Calculated properties

C8H7BrO2 [P-1, triclinic] by r2SCAN+D4 => volume per atom 10.5 Å3/atom; vs observed: volume 10.70 Å³/atom (173 K, diffraction)
zinc-blende mercury telluride by DFT (PBEsol) => volume per atom 34.6 Å3/atom; vs observed: volume 33.85 Å³/atom (diffraction)
ScBN2 [C2/m], -1% uniaxial strain along [100] by r2SCAN meta-GGA => volume per atom 9.3 Å3/atom
MgPd5 [R32, rhombohedral] by DFT (PBEsol) => volume per atom 14.8 Å3/atom
In4Ga2P5As [P3m1, trigonal] by r2SCAN meta-GGA => volume per atom 24.3 Å3/atom
MgTaO3 [Cmcm, orthorhombic] by DFT (PBEsol) => volume per atom 15.3 Å3/atom
rock-salt TaC [Fm-3m], +1.6% uniaxial strain along [110] by BLYP => volume per atom 11.7 Å3/atom; vs observed: unstrained TaC (Fm-3m): volume 11.04 Å³/atom (diffraction)
TiCoGe [P-62m, hexagonal] by DFT (PBEsol) => volume per atom 13.3 Å3/atom
ordered Ta1.5Nb0.5O3 [P-1, triclinic] by DFT (PBEsol) => volume per atom 13.5 Å3/atom
U2NBiS2 [P-4m2, tetragonal] by r2SCAN meta-GGA => volume per atom 21.0 Å3/atom
Mo3Si5Ge [C2, monoclinic] by HSE12 => volume per atom 13.4 Å3/atom
Mg4Sc5Ni [P4/mmm], -1% uniaxial strain along [001] by r2SCAN meta-GGA => volume per atom 21.8 Å3/atom
ScNiGe [Pnma, orthorhombic] by DFT (PBE) => volume per atom 15.7 Å3/atom
W3Mo4 [Fmm2, orthorhombic], -0.8% uniaxial strain along [001] by EAM (force field) => volume per atom 15.7 Å3/atom
Ca2AgAuAs2 [Pmma, orthorhombic] by DFT (PBEsol) => volume per atom 21.8 Å3/atom
YbFe2O4 [C2/m, monoclinic] by r2SCAN meta-GGA => volume per atom 12.0 Å3/atom; vs observed: YbFe2O4 (R-3m): volume 12.33 Å³/atom (diffraction)
BaCuAs [I41md, tetragonal] by DFT (PBEsol) => volume per atom 23.9 Å3/atom
MgPb3Se2Te2 [R3m, rhombohedral], -1% biaxial strain in the (10-10) plane by PET-OMat-S (machine-learned potential) => volume per atom 30.1 Å3/atom
Sb6SeS5 [P1, triclinic], at 0.5 GPa by rev-vdW-DF2 => volume per atom 26.4 Å3/atom
WTi2O6 [P-31m, trigonal] by TM => volume per atom 10.6 Å3/atom
W3Ru4Ti [I4/mmm, tetragonal] by AM05 => volume per atom 14.5 Å3/atom
Rb2PbHfSe4 [P-1, triclinic], P-1 order by PET-MAD-S 1.6 (machine-learned potential) => volume per atom 30.3 Å3/atom
LiYBr4 [P2/m, monoclinic], +1% uniaxial strain along [010] by HSE06+D3 => volume per atom 30.5 Å3/atom
C4H12As10S8 [P-1], at 2 GPa by rVV10 => volume per atom 16.2 Å3/atom
SnO (tin monoxide) [P-62m, hexagonal] by r2SCAN meta-GGA => volume per atom 16.7 Å3/atom; vs observed: SnO (P4/nmm): volume 17.46 Å³/atom (diffraction)
Zn2Ge2PAs3 [P1], +2% uniaxial strain along [100] by r2SCAN meta-GGA => volume per atom 22.2 Å3/atom
C6H6N2O4S [Cc, monoclinic], at 4.5 GPa by PET-MAD-S 1.6+D3(BJ) (machine-learned potential) => volume per atom 8.5 Å3/atom; vs observed: C6H6N2O4S (Cc) at ambient pressure: volume 10.65 Å³/atom (291 K, diffraction)
Cr2Rh3 [I4/mmm, tetragonal] by DFT (PBEsol) => volume per atom 12.7 Å3/atom
Pd5Ag2Cu2Sn3 [Imm2, orthorhombic], +1.2% uniaxial strain along [001] by PET-OMat-S (machine-learned potential) => volume per atom 16.8 Å3/atom
AgPd2Sn4 [R-3m, rhombohedral] by DFT-LDA => volume per atom 21.3 Å3/atom
ZrNb3C2P2 [P3m1, trigonal] by MACE-MPA-0 (machine-learned potential) => volume per atom 14.1 Å3/atom
Cu2SnTe3 [Imm2, orthorhombic], +1% biaxial strain in the (010) plane by r2SCAN+SOC => volume per atom 29.1 Å3/atom